DFT results

With DFT-PBE, we obtain for ScInN₂ (I4₁/amd, #141) an average electron effective mass of 0.21 mₑ.
Calculations on ZrCrN₂ (R3̄m, #166) with DFT-PBEsol yield an electronic density of states near the Fermi level (within about 0.2 eV) of 0.213 states/eV per atom, a Fermi-surface average of vF of 6.293 10⁵ m/s, a spin polarization P close to the Fermi level of -84.09 % and a maximum local spin moment of 1.866 μ_B.
Calculations on ZrTi₃O₈ (C2/m, #12) (under 6 GPa pressure) with MACE-MPA-0 (machine-learned potential) yield a mean atomic volume of 11 Å^3/atom.
With DFT-PBEsol, we obtain for MgZnO₂ (P3m1, #156) (-3% uniaxial strain parallel to [0001]) a ΔE vs. the undeformed cell of 3.262 meV per atom and a stress along the uniaxial loading direction (positive for tension) of -2.516 GPa.
Calculations on Cu₃Zn₃OS₅ (P3m1, #156) with r2SCAN+D3(BJ) (remark: doubtful: it includes the strain energy of another functional's geometry) yield a formation energy from the elements of -0.5 eV per atom.
Calculations on VNb₃N₄ (R3̄m, #166) (under 10 GPa pressure) with DFT-PBE yield a computed bandgap energy of 0.0 eV.
In experiments on HfN (Fm-3m), the C44 is 150 GPa (rock salt), the Poisson's ratio is 0.25 (cubic) and the Debye temperature is 421 K (B1, calorimetric, computed per mole of metal atoms only, low-temperature specific heat). Calculations on rock-salt hafnium(III) nitride (Fm3̄m, #225) with DFT-PBE yield an elastic constant C44 of 109.2 GPa, a Poisson's ratio (Voigt–Reuss–Hill average) of 0.265, a polycrystalline longitudinal sound velocity of 5.857 km s⁻¹, a S-wave velocity of the polycrystalline material of 3.313 km s⁻¹ and a θD from the mean sound velocity of 485.8 K.
When unstrained TiO2 (anatase, I41/amd) is measured, the highest zone-centre phonon is 639 cm⁻¹ (powder, Raman). Calculations on anatase titanium(IV) oxide (I4₁/amd, #141) (+3% [100]/[001] shear strain) with rigid-ion Morse (force field) (remark: without LO-TO splitting) yield a top zone-centre optical mode of 778 cm-1.
With PBE+U, we obtain for Li2CoAlF7 (Imma) a lattice parameter a of 7.228 Å, a unit-cell edge length b of 10.19 Å and a c lattice constant of 6.893 Å.
With HSE03, we obtain for La₃Au₃As₄ (I4̄3d, #220) a computed bandgap energy of 1.0 eV.
With DFT-PBE, we obtain for Na₃Cl₂I (P6̄m2, #187) a computed smallest valence-to-conduction band gap at the same k-point of 2.642 eV.
Calculations on NaPO3 (R3m) (on the lattice of AgPO3) with GW (G₀W₀@PBE) yield a computed smallest valence-to-conduction band gap at the same k-point of 6.181 eV.
With DFT-PBEsol, we obtain for SnGe (I4̄m2, #119) a formation energy from the elements of 0.1 eV per atom.
Calculations on beta1-NiZn (uniaxial [110] strain of +1%, laterally clamped) with optB88-vdW yield a computed bandgap energy of 0.0 eV.
With DFT-r2SCAN, we obtain for CuInI4 (R-3m) (remark: doubtful: it includes the strain energy of another functional's geometry) a formation energy from the elements of -0.4 eV per atom.
With DFT-PBEsol, we obtain for MgCd₂ZnS₄ (P3m1, #156) ((0001) in-plane biaxial strain of +0.5%) (remark: without LO-TO splitting) a top zone-centre optical mode of 371 cm-1.